Simulation summary

[rev-vdW-DF2] Ga2InB3As6 (P3m1): heat of formation = 0.23 eV atom⁻¹
[r²SCAN] RbK2Co2O4 (F222): maximum spin magnetic moment on a single atom = 2.750 μB
[LAK] Pb2ZrNbO6 (P4/mmm), at 12 GPa: average DOS within approximately ±0.2 eV of the Fermi level = 0.423 states/eV per atom
[revPBE+D3(BJ)] trigonal ZnSiN2 (P3m1): lowest ω_opt(Γ) (< 0 if imaginary) = 165.1 1/cm
[HSE06@PBE] Ruddlesden-Popper Ba2PbO4 (I4/mmm): theoretical E_gap = 2.35 eV; vs measured: optical gap = 1.45 eV (from a Tauc plot, at an unstated temperature, by diffuse reflectance, on a powder)
[GFN1-xTB (tight binding)] monoclinic PbSi7C8 (Pm): hole effective mass m_h* harmonically averaged over directions = 1.749 m_e
[GGA-PBEsol] monoclinic ordered Si2.5Ge0.5N4 (Pm): a-axis lattice constant = 7.678 Å, lattice constant b = 2.939 Å, unit cell dimension c = 7.701 Å, density ρ = 3.580 g/cm³, average nearest-neighbor distance = 1.742 Å, β (conventional cell) = 119.8 °
[GGA-PBEsol] Pb2ZrTiO6 (P4mm), -1.2% biaxial strain in the (110) plane: V/N = 13.3 Å³/atom
[GGA-PBEsol] PtInAl (F-43m), +1.2% biaxial strain in the (001) plane (remark: without LO-TO splitting): top zone-centre optical mode = 228 1/cm
[GGA-PBE] orthorhombic Sc5Cr2B2C5 (Cmmm): theoretical lowest unoccupied minus highest occupied band energy on the Brillouin-zone sampling grid (can exceed the band gap, 0 if smaller than 0.1 eV) = 0.00 eV
[EAM (force field)] G-phase Zr6Co7Al16: V/N = 16.3 Å³/atom
[LDA] InB3N2P2 (P3m1): average DOS within approximately ±0.2 eV of the Fermi level = 0.219 states/eV per atom
[r²SCAN] orthorhombic ordered Ge0.5Si0.5O2 (Imm2): a-axis lattice constant = 5.414 Å, lattice constant b = 8.881 Å, unit cell dimension c = 9.362 Å, density ρ = 2.430 g/cm³, average nearest-neighbor distance = 1.634 Å, shortest O–neighbor distance in the first coordination shell = 1.601 Å
[revPBE] hexagonal CoFe (P-6m2): average DOS within approximately ±0.2 eV of the Fermi level = 1.703 states/eV per atom, mean Fermi speed = 2.585 10⁵ m/s
[GGA-PBEsol] monoclinic Pt2PdNiSi4 (Pm): average DOS within approximately ±0.2 eV of the Fermi level = 0.300 states/eV per atom
[PET-OMAD-S (machine-learned potential)] rhombohedral KTaS3 (R3m) (remark: doubtful): single-crystal elastic constant C44 = 61.02 GPa, isotropic Poisson ratio (VRH) = 0.275, speed of sound (longitudinal, polycrystalline) = 5.581 km/s, polycrystalline shear wave velocity = 3.109 km/s, θ_D from the mean sound velocity = 366.8 K